formula & symmetry & theory & V/N [Å³ per atom] & experimental value \\
\hline
MnSe & P4$_{2}$cm & DFT (PBE) & 21.2 & MnSe (P63mc): volume = 24.70 Å³/atom (diffraction) \\